Compound & Space group & System & Functional & Average volume per atom [A^3/atom] & experiment \\
\hline
Ag3 Bi1 & Pmmn, orthorhombic & - & HSE & 20.8 & - \\
Hf1 Pt1 Rh1 Si1 & I-4m2, tetragonal & - & optB86b-vdW & 15.4 & - \\
At2 Cs2 K1 Na1 O1 & Immm, orthorhombic & - & DFT-LDA & 36.2 & - \\
As4 Cd4 Cs1 K2 Rb1 & C2/m, monoclinic & - & r²SCAN & 31.8 & - \\
zinc gallium selenide (ZnGa2Se4) & P-42m, tetragonal & - & r2SCAN+D3(BJ) & 23.6 & - \\
Zr2CuAs4 & P-4m2 & -0.75% biaxial strain in the (001) plane & HISS & 18.2 & - \\
Ag1 Sn1 Zn1 & F-43m, cubic & - & PET-OMAD-S (machine-learned potential) & 20.7 & - \\
C1 Mo1 Nb1 Ru1 & P-6m2, hexagonal & - & r2SCAN+SOC & 13.3 & - \\
Mo2 Ni1 Ru1 & Cmmm, orthorhombic & - & MACE-MPA-0 (machine-learned potential) & 14.0 & - \\
Ca1 Hf1 Na2 Te4 & P2/m, monoclinic & - & HSE & 30.6 & - \\
Hf2 Zn1 Zr3 & P4/mmm, tetragonal & - & PET-OMat-S (machine-learned potential) & 21.6 & - \\
Ge12 Si3 Sn1 & P3m1, trigonal & - & PET-OMAD-S (machine-learned potential) & 22.8 & - \\
Au2 P2 S3 Se1 & Cm, monoclinic & - & r2SCAN+D3(BJ) & 22.4 & - \\
Ga2 O6 Zn3 & R3m, rhombohedral & - & r2SCAN+rVV10 & 11.0 & - \\
L10 VPt & - & - & GGA-PBEsol & 13.8 & volume 14.08 Å³/atom (diffraction) \\
Fe1 V4 W3 & Im-3m, cubic & - & AM05 & 13.4 & - \\
germanium oxide (GeO2) & Pa-3, cubic & - & DFT-LDA & 8.5 & GeO2 (P42/mnm): volume 9.26 Å³/atom (diffraction) \\
Cd1 Mg1 Se4 Zn2 & Amm2, orthorhombic & - & r²SCAN & 25.1 & - \\
Ti6PtPd & Pm-3 & - & HSE & 15.8 & - \\
Al2 Ni1 Ti1 & P3m1, trigonal & - & OFR2 & 14.4 & - \\
Mo1 S4 W1 & P-6m2, hexagonal & - & rev-vdW-DF2 & 18.0 & - \\
I6 In2 La1 Rb1 & R3, rhombohedral & - & r²SCAN & 50.2 & - \\
Pd1 Sb3 Zr2 & P-4m2, tetragonal & - & DFT-LDA & 21.4 & - \\
BaSrCa4P4 & C2/m & - & HSE & 29.8 & - \\